Simulation summary

Calculations on Sn2GePb5 (Pmm2) (+3% biaxial strain in the (001) plane) with LDA yield a theoretical E_g of 0.00 eV.

Calculations on BiNaS2 (R-3m) with PBEsol yield a theoretical E_g of 1.39 eV. Experimentally, BiNaS2 (alloy, Fm-3m) has a band gap of 1.4 eV (nanostructure, optical absorption).

With PET-OMAD-S (machine-learned potential), we obtain for SnSiO4 (I-4) an atomic volume of 17.8 Å^3/atom.

Calculations on In2Ru3Mn3C2 (P4mm) with PBE yield an electronic density of states near the Fermi level (within about 0.2 eV) of 0.562 states/eV per atom, a spin polarization near E_F of -24.37 % and a largest single-site spin moment (m_max) of 2.989 μ_B.

Calculations on Mn3Fe5 (Im-3m) with LDA yield a magnetization M of 1.66 μB per atom.

Calculations on V2O5 (Cmmm) with PBEsol yield an atomic volume of 11.3 Å^3/atom. As measured, V2O5 (Pmmn) has a volume of 12.80 Å³/atom (292 K, diffraction).

Calculations on HgBa2B2O6 (R-3m) with PBE yield an a-axis length of 5.513 Å, a lattice constant c of 18.38 Å, a calculated density of 6.107 g/cm3, an average nearest-neighbor distance of 1.746 Å, a minimum distance from Ba to its nearest neighbors of 2.812 Å and a longest Ba bond length in the first coordination shell of 3.231 Å.

Calculations on wurtzite BAs (P63mc) (+1% biaxial strain in the (0001) plane) with GFN1-xTB (tight binding) yield a theoretical E_g of 2.14 eV. In the lab, unstrained BAs (zincblende, F-43m) shows a band gap of 1.82 eV.

With PBE, we obtain for GaAgSe2 (P3m1) (on the lattice of AgInSe2) (remark: doubtful) a mean magnitude of the group velocity on the Fermi surface of 2.302 10⁵ m/s.

Calculations on ordered Hf0.5Zr0.5S0.75Se1.25 (P3m1) (+3% biaxial strain in the (0001) plane) with PW91 yield an electron band mass of 0.55 m₀.

With LDA, we obtain for ZrSi5N8 (I-4) (+1.5% biaxial strain in the (001) plane, other dimensions held) an average of the two in-plane principal stresses (tension taken as positive) of 7.895 GPa.

Calculations on Ag2Ba3 (R-3) (-2% uniaxial strain along [11-20]) with PW91 yield an electronic density of states near the Fermi level (within about 0.4 eV) of 0.846 states/eV per atom.

With PBEsol, we obtain for Cu2InKO4 (Amm2) a calculated density of 5.563 g/cm3, an average nearest-neighbor distance of 1.972 Å, an a-axis length of 3.831 Å, a lattice parameter b of 3.369 Å, a lattice constant c of 15.96 Å and a mean first-shell distance at the In site of 2.047 Å.

With LAK, we obtain for Ge2Ga2Te5 (P-3m1) (remark: doubtful: it includes the strain energy of another functional's geometry) an E_form of -0.01 eV per atom.

Calculations on a freestanding sheet of ordered SnTe0.5S0.5Se (-0.75% biaxial strain in its plane) with PBE yield an E_strained − E_unstrained of 1.149 meV/atom and a mean in-plane stress (σ_xx + σ_yy)/2 (negative in compression) of -0.447 N/m.

Calculations on a freestanding sheet of InI with PET-OMat-S (machine-learned potential) yield a mean 2D Young's modulus of 11.29 N/m.

With HSE06@PBE, we obtain for ordered Hf0.25Zr0.75S2 (P-4m2) (at 6 GPa) a theoretical smallest direct gap of 1.813 eV.

With PBE, we obtain for AlNiBi2O6 (P4/mmm) an electronic density of states near the Fermi level (within about 0.2 eV) of 0.102 states/eV per atom, a spin polarization near E_F of 3.48 % and a largest single-site spin moment (m_max) of 0.187 μ_B.

Calculations on BiKTe2 (R-3m) (on the lattice of TlBiTe2) with SevenNet-0 (machine-learned potential) yield a bulk elastic modulus of 29 GPa.

Calculations on SnInAu (Amm2) (+2% uniaxial strain along [001], other dimensions held) with PET-OMAD-S (machine-learned potential) yield an E_strained − E_unstrained of 2.243 meV/atom and a uniaxial stress (+ tensile, − compressive) of 1.413 GPa.

Calculations on Ni3Co3FeMn (P-4m2) with PBEsol yield an a-axis length of 3.511 Å, a lattice constant c of 6.906 Å, a calculated density of 9.044 g/cm3 and an average nearest-neighbor distance of 2.448 Å.

With PET-MAD-S 1.6 (machine-learned potential), we obtain for ordered Ge0.25Si0.75O2 (C2) (-1% uniaxial strain along [010]) an E_strained − E_unstrained of 0.209 meV/atom and a uniaxial stress (+ tensile, − compressive) of -0.474 GPa.

Calculations on HfZr2O6 (I4/mmm) (at 12 GPa) with PBE (remark: doubtful) yield a direction-averaged hole mass m_h (harmonic mean) of 0.711 m₀.

With PBEsol, we obtain for Cu2ZnHfSe4 (I-4) (+2% uniaxial strain along [001]) an a-axis length of 5.575 Å, a lattice constant c of 11.57 Å, a calculated density of 6.345 g/cm3, an average nearest-neighbor distance of 2.424 Å, a minimum distance from Se to its nearest neighbors of 2.401 Å and a longest Se bond length in the first coordination shell of 2.526 Å.